Calculated properties

At the PBEsol+D3(BJ) level, the (100) surface plane of ordered In0.4Al0.6P (space group No. 5) (thickness t = 8.9 Å) shows a theoretical minimum vertical band gap of 1.168 eV.
At the evGW0@r²SCAN level, a (010) film of IrAsTe (about 12 Å thick) shows a theoretical minimum vertical band gap of 1.316 eV.
According to DFT-HSE06, CdHg2Zn2Se5 (cadmium mercury zinc selenide) (space group No. 160) has a theoretical minimum vertical band gap of 0.761 eV.
At the DFT-HSE06 level, the (100) surface plane of BeZnSn2As4 (beryllium zinc tin arsenide) (space group No. 82) (thickness t = 14.3 Å) shows a theoretical minimum vertical band gap of 1.564 eV.
At the DFT-PBEsol level, the (010) surface plane of Mg2Cd2HgS5 (magnesium cadmium mercury sulfide) (space group No. 8) (thickness t = 6.1 Å) shows a theoretical minimum vertical band gap of 2.075 eV.
At the DFT (LDA) level, the (10-10) surface plane of Ca2PbBr6 (calcium lead bromide) (space group No. 162) (thickness t = 18.9 Å) shows a theoretical minimum vertical band gap of 3.445 eV.
According to DFT-HSE06, Na2Li2SrP2 (space group R-3m) has a theoretical minimum vertical band gap of 1.896 eV.
According to DFT-HSE06, AlVO4 (aluminum vanadium oxide) (space group No. 63) has a theoretical minimum vertical band gap of 4.834 eV.
At the DFT-HSE06 level, the (100) surface of YCuS2 (space group Pnma) (6.6 Å film) shows a theoretical minimum vertical band gap of 3.149 eV.
According to HSE12, the (110) surface plane of ordered Mg0.5Hg0.5Se (space group No. 122) (thickness t = 4.2 Å) has a theoretical minimum vertical band gap of 3.111 eV.
According to DFT (LDA), BaSF (space group No. 12) has a theoretical minimum vertical band gap of 2.353 eV. In experiments on it, the band gap is 2.7 eV (optical reflectance).
At the GW (G0W0 from PBEsol) level, the (11-20) surface plane of RbNaPb2As2 (rubidium sodium lead arsenide) (space group No. 156) (thickness t = 6.4 Å) shows a theoretical minimum vertical band gap of 1.256 eV.
At the r²SCAN+D3(BJ)-ATM+SOC level, ordered SnSe1.5Te0.5 (space group No. 6) shows a theoretical minimum vertical band gap of 0.304 eV.
According to HSE06+D3, an atomically thin sheet of ZrHf2Se4Te2 (space group No. 8) (1L) has a theoretical minimum vertical band gap of 0.789 eV.
At the DFT-HSE06 level, the (010) surface plane of ordered GaP0.75Sb0.25 (space group No. 8) (thickness t = 4.0 Å) shows a theoretical minimum vertical band gap of 2.529 eV.
According to DFT-HSE06, the (010) surface plane of TlF (thallium fluoride) (space group No. 59) (thickness t = 17.8 Å) has a theoretical minimum vertical band gap of 4.623 eV.
At the DFT-HSE06 level, LiScF4 (space group I41/a) shows a theoretical minimum vertical band gap of 8.880 eV.
According to DFT (LDA), SnCl2 (space group C2/m) has a theoretical minimum vertical band gap of 1.969 eV. In experiments on SnCl2 (Pnma), the band gap is 3.9 eV.
According to DFT (LDA), the (010) surface plane of HgCdSeTe (space group No. 26) (thickness t = 7.7 Å) has a theoretical minimum vertical band gap of 0.866 eV.
At the DFT-HSE06 level, the (001) surface plane of YWN3 (yttrium tungsten nitride) (space group No. 15) (thickness t = 5.8 Å) shows a theoretical minimum vertical band gap of 2.760 eV.
At the HSE06+D3(BJ) level, an atomically thin sheet of Zr2Hf2S5Te3 (space group No. 6) (1L) (remark: doubtful: the gap is so narrow that the bands may be crossed or inverted) shows a theoretical minimum vertical band gap of 0.073 eV.
According to HSE06+D3(BJ), an atomically thin sheet of Hf3PtS8 (hafnium platinum sulfide) (space group No. 10) (2 layers thick) has a theoretical minimum vertical band gap of 2.094 eV and a directionally averaged hole effective mass (harmonic mean) of 0.391 m₀.
At the DFT-HSE06 level, the (100) surface plane of AgTlI2 (silver thallium iodide) (space group No. 140) (thickness t = 4.1 Å) shows a theoretical minimum vertical band gap of 2.916 eV.
According to DFT-HSE06, a (100) film of CaBi2F8 (about 8 Å thick (on the ordered crystal's own axes), with H for the outermost F) has a theoretical minimum vertical band gap of 4.252 eV.